Simulation summary

GdFe3(BO3)4 (R32) by vdW-DF-cx -> single-crystal elastic constant C33 195 GPa, single-crystal elastic constant C44 40.6 GPa, single-crystal elastic constant C66 58.6 GPa
C54-TiSi$_2$ by vdW-DF2 -> single-crystal elastic constant C33 322 GPa, single-crystal elastic constant C44 65.7 GPa, single-crystal elastic constant C66 90.8 GPa
BaMnF$_4$ (#36) by revTPSS -> single-crystal elastic constant C33 64.6 GPa, single-crystal elastic constant C44 19.1 GPa, single-crystal elastic constant C66 20.8 GPa
Cs$_2$AgBiCl$_6$ double perovskite (#225) by LAK -> single-crystal elastic constant C33 49.5 GPa, single-crystal elastic constant C44 7.6 GPa, single-crystal elastic constant C66 7.6 GPa; vs experimental value: C44 = 8.6 GPa (give or take 1, at 293 K, by Brillouin light scattering, on a single crystal)
V$_2$GeC (#194) by revPBE -> single-crystal elastic constant C33 272 GPa, single-crystal elastic constant C44 132 GPa, single-crystal elastic constant C66 86.3 GPa
Ni$_3$Sn$_4$ (#12) by AM05 -> single-crystal elastic constant C33 189 GPa, single-crystal elastic constant C44 70.0 GPa, single-crystal elastic constant C66 51.3 GPa
BaCrO4 (Pnma) by optB88-vdW -> single-crystal elastic constant C33 106 GPa, single-crystal elastic constant C44 1.8 GPa, single-crystal elastic constant C66 17.7 GPa
PrFe$_4$P$_{12}$ (#204) by PBE0 -> single-crystal elastic constant C33 354 GPa, single-crystal elastic constant C44 128 GPa, single-crystal elastic constant C66 128 GPa